Q: What does PBE+D3 give for double perovskite cesium silver indium bromide (Fm-3m, cubic)?
A: The minimum optical phonon frequency ω_min at the Γ point (imaginary modes negative) is 28.53 cm^-1.

Q: What does r²SCAN give for HfNbN2 (Cm)?
A: The theoretical energy band gap is 0.00 eV.

Q: What does r²SCAN give for WHfO4 (Cmmm, orthorhombic) (-0.5% isotropic strain within the (001) plane)?
A: The V/N is 11.9 Å^3/atom.

Q: What does GGA-PBEsol give for HfMnGe (P-62m) (+1.5% uniaxial strain along [0001], other dimensions held)?
A: The average nearest-neighbour interatomic distance is 2.571 angstrom, the shortest Mn–neighbor distance in the first coordination shell is 2.468 angstrom and the longest center-to-vertex distance in the Mn coordination polyhedron is 3.044 angstrom.

Q: What does SevenNet-l3i5 (machine-learned potential) give for Ta2AlLuO8 (P2, monoclinic)?
A: The formation energy from the elements is -3.06 eV/atom.

Q: What does HSE give for Sn3SiC4 (P-43m) (+1.2% biaxial strain in the (001) plane)?
A: The theoretical Eg^dir is 2.342 eV.

Q: What does HSE06@PBE give for HfAl2SrO6 (P4/mmm, tetragonal)?
A: The theoretical Eg^dir is 4.614 eV.

Task: estimate the PW91 result for Al2YScO6 (Fm-3m, cubic).
Answer: mh* (harmonic average over directions) 0.683 mₑ

In the lab, TaS2 (2H, P63/mmc) shows a highest zone-centre phonon of 404 cm⁻¹ (single crystal, 300 K, Raman spectroscopy).
Q: What does PBE+D3(BJ) give for 1T-tantalum(IV) sulfide (P-3m1, trigonal) (remark: without LO-TO splitting)?
A: The maximum zone-center phonon frequency (no LO-TO splitting) is 376 cm^-1.

Q: What does DFT-LDA give for VBe12 (I4/mmm, tetragonal) (+0.5% isotropic strain within the (001) plane)?
A: The density of electronic states g(E) within roughly 0.4 eV on either side of the Fermi level is 0.243 states/eV per atom and the maximum spin magnetic moment on a single atom is 0.000 μ_B.

Task: estimate the GGA-PBE result for a two-dimensional structure of V2Cl3Br3.
Answer: net magnetization 0.50 μB per atom

Q: What does GGA-PBEsol give for SnYb3O (Pm-3m, cubic) (at the lattice parameters of Sr3SnO)?
A: The bulk modulus K is 16 GPa.

Q: What does GGA-PBEsol give for Sn4CdPdY2 (P4/mmm, tetragonal)?
A: The V/N is 22.4 Å^3/atom.

In experiments on Si0.5Ge0.5 (diamond-type random alloy, Fd-3m), the highest zone-centre phonon is 490 cm⁻¹ (film, 300 K, Raman scattering).
Task: estimate the Tersoff (force field) result for SiGe (Pmma) (at 3 GPa) (remark: without LO-TO splitting).
Answer: maximum zone-center phonon frequency (no LO-TO splitting) 535 cm^-1

Q: What does PET-OMat-S (machine-learned potential) give for BiTl2SbTe4 (C2/m, monoclinic)?
A: The minimum optical phonon frequency ω_min at the Γ point (imaginary modes negative) is 29.36 cm^-1.

Q: What does GGA-PBE give for D022 Ni3Ta (I4/mmm, tetragonal) (remark: doubtful: it includes the strain energy of another functional's geometry)?
A: The formation energy from the elements is -0.35 eV/atom.

Q: What does GGA-PBE give for Sn2SSe (R-3m, rhombohedral)?
A: The formation energy from the elements is -0.42 eV/atom.

Task: estimate the GGA-PBEsol result for Ag2CuSn (Pmn21).
Answer: density of electronic states g(E) within roughly 0.2 eV on either side of the Fermi level 0.269 states/eV per atom

Task: estimate the r²SCAN result for a two-dimensional structure of PbBr2 (lead dibromide).
Answer: electron affinity (EA) 4.11 eV

Q: What does PET-OMAD-S (machine-learned potential) give for InYSr2Te5 (Cmc2_1, orthorhombic)?
A: The GH is 17.78 GPa, the VRH Young's modulus is 45.30 GPa, the Poisson's ratio (Voigt–Reuss–Hill average) is 0.274, the polycrystalline P-wave velocity is 3.160 km/s, the isotropic aggregate VS is 1.763 km/s and the Debye temperature from elastic constants is 182.6 K.

Task: estimate the LAK result for AlScY2O6 (P4/mmm, tetragonal) (remark: doubtful: it includes the strain energy of another functional's geometry).
Answer: formation energy from the elements -3.43 eV/atom

Experiment gives HfTiO4 (orthorhombic, Pbcn) an optical gap of 3.42 eV (film, as deposited, indirect allowed transition, XPS Hf:Ti 0.48:0.52, optical absorption).
Task: estimate the GW (G₀W₀@PBE) result for HfTiO4 (hafnium titanate) (P-4m2, tetragonal).
Answer: theoretical energy band gap 3.95 eV

Q: What does GGA-PBEsol give for PbSi2C3 (P3m1, trigonal) (pressure: 6 GPa)?
A: The minimum optical phonon frequency ω_min at the Γ point (imaginary modes negative) is 101.0 cm^-1.

Q: What does PBE+D3 give for Ag4In2SnSb (Pmm2)?
A: The minimum optical phonon frequency ω_min at the Γ point (imaginary modes negative) is 25.20 cm^-1.